C4H10N4O6 (P21/c): calculated and measured properties

Volume. Calculations give 8.37 Å³/atom with r2SCAN+rVV10. Measurements give 8.86 Å³/atom (80 K, diffraction).